[HSE06] Pt7Al intermetallic in No. 225, uniaxial strain ε = +3% along [111] (remark: doubtful: the average over energy may be far from the value at the Fermi level itself, and can even change the other way): density of states within about 0.2 eV of the Fermi level = 0.805 states/eV per atom
[HSE06] UGeS in I4/mmm: calculated band gap = 0.00 eV
[r2SCAN+D3(BJ)] C6H14AgN4O12 in No. 2, -1% isotropic strain within the (001) plane: energy relative to the unstrained cell = 0.302 meV/atom, mean in-plane stress, positive in tension = -0.485 GPa
[rVV10] Sn4ZrSTe9 in No. 8: formation energy = -0.28 eV per atom
[MACE-MPA-0 (machine-learned potential)] Cd2SeO in P-4m2: elastic constant C44 = 16.37 GPa, Poisson's ratio (Hill average) = 0.401, longitudinal speed of sound in a polycrystal = 3.496 km/s, transverse speed of sound in a polycrystal = 1.421 km/s, elastic Debye temperature = 170.5 K
[r2SCAN+rVV10] CoTeCl in P21/m: mean distance from the Cl site to its 3 nearest neighbours = 2.385 Å
[LDA] Se (selenium) in No. 4 (remark: doubtful): volume = 24.2 Å³ per atom; vs observed: Se (P21/c): volume 29.81 Å³/atom (299 K, diffraction)
[r²SCAN] Cr3FeCo4 in Pmm2: density of states within about 0.4 eV of the Fermi level = 0.970 states/eV per atom, energy relative to the Fmm2 order = -0.845 meV/atom
[LDA] yttrium scandium gallium nitride (YScGaN3) in No. 44, pressure: 7.5 GPa: calculated band gap = 0.78 eV
[LDA] SnO2 (stannic oxide) in No. 14 (remark: doubtful): hole mass (harmonic mean over directions) = 3.410 m_e
[HSE06] CdZnTe2 in Pmm2: calculated band gap = 1.72 eV
[WC] Ti5WRu4 intermetallic in No. 123, pressure: 4 GPa: density of states within about 0.2 eV of the Fermi level = 0.466 states/eV per atom
[GGA-PBEsol] scandium hafnium vanadium carbide (ScHf2VC4) in No. 10, constrained to the ScHf2TaC4 lattice: density of states within about 0.2 eV of the Fermi level = 0.207 states/eV per atom
[GGA-PBEsol] Si3As4 in P-43m: volume = 21.2 Å³ per atom
[HSE06] cesium potassium terbium chloride (Cs2KTbCl6) in No. 225: calculated band gap = 6.42 eV
[r2SCAN+rVV10] C6H12N3OP in No. 160: volume = 7.7 Å³ per atom; vs observed: volume 7.89 Å³/atom (diffraction)
[PBEsol+D3(BJ)] CSe in No. 62 (remark: doubtful: it relaxed to a cell whose proportions differ from the given one's by over 8%): hole mass (harmonic mean over directions) = 0.792 m_e
[GGA-PBEsol] Rh2CoPtAl4 in R-3m: transverse speed of sound in a polycrystal = 2.508 km/s, elastic Debye temperature = 357.8 K
[HSE06] Ga2Te5 (digallium pentatelluride) in No. 87, under +2.25% shear between [001] and [100] (remark: doubtful): hole mass (harmonic mean over directions) = 0.458 m_e
[SCAN] LaCoZn3 intermetallic in No. 221, pressure: 15 GPa: density of states within about 0.2 eV of the Fermi level = 0.550 states/eV per atom
[GGA-PBEsol] GeSe2 in P41212: electron effective mass = 0.56 electron masses
[GGA-PBEsol] orthorhombic lanthanum titanium trioxide: density of states within about 0.4 eV of the Fermi level = 0.459 states/eV per atom
[r2SCAN+rVV10] SrPbPBr in No. 25: onset of strong absorption (10 per μm) = 1.815 eV, reflectance at 589 nm = 22.65 %, refractive index at 589 nm = 2.719, extinction coefficient at 589 nm = 0.480, refractive index at 193 nm = 1.226, extinction coefficient at 193 nm = 1.205
[GGA-PBEsol] zirconium nickel platinum germanide (Zr4NiPt3Ge4) in No. 6, uniaxial strain ε = -1.5% along [010]: volume = 16.3 Å³ per atom
[r²SCAN] Cd4Mg3S2Se5 in No. 160: density = 5.506 g/cm³, mean distance to the nearest neighbour = 2.747 Å, lattice constant a = 3.905 Å, lattice constant c = 67.24 Å, mean distance from the Mg site to its 6 nearest neighbours = 2.707 Å
[GGA-PBEsol] Ni3Pt4Cu intermetallic in No. 123, uniaxially strained by +3% along [001], zero transverse strain: mean distance to the nearest neighbour = 2.637 Å, shortest distance from Pt to its first shell of neighbours = 2.625 Å, longest distance from Pt to its first shell of neighbours = 2.694 Å
[SCAN+rVV10] CF2OS in P21/c: calculated band gap = 3.81 eV
[GGA-PBEsol] InPO4 (indium(III) phosphate) in No. 180: volume = 18.2 Å³ per atom; vs observed: InPO4 (Cmcm): volume 11.75 Å³/atom (diffraction)
[vdW-DF2] WAlO4 in Cm (remark: doubtful: it includes the strain energy of another functional's geometry): energy relative to the C2/m order = 132.6 meV/atom
[HSE12s] Pd5Pt intermetallic in No. 189: volume = 14.9 Å³ per atom
[HSE06] CuGePS in R3m, +3% shear strain between [0001] and [1-100] (remark: doubtful): calculated band gap = 0.63 eV
[PET-MAD-S 1.6 (machine-learned potential)] Ag2SiTe3 in No. 44, uniaxially strained by +1.5% along [100], zero transverse strain: energy relative to the unstrained cell = 1.193 meV/atom, uniaxial stress, positive in tension = 0.850 GPa